First-principles data

Crystal & Symmetry & System & Functional & Atomic volume [Å³/atom] & observed \\
\hline
HfTiVN$_{3}$ & P3m1 & +0.8% (0001) biaxial strain & GGA-PBEsol & 10 & - \\
BiSeI & P63mc & - & r2SCAN+D4 & 35 & BiSeI (Pnma): volume 32.34 Å³/atom (293 K, diffraction) \\
Zn$_{3}$SnSeTe$_{3}$ & P4/mmm & - & r²SCAN & 25 & - \\
Rb$_{2}$NaAgTiSe$_{4}$ & C222 & at a pressure of 8 GPa & r²SCAN & 25 & - \\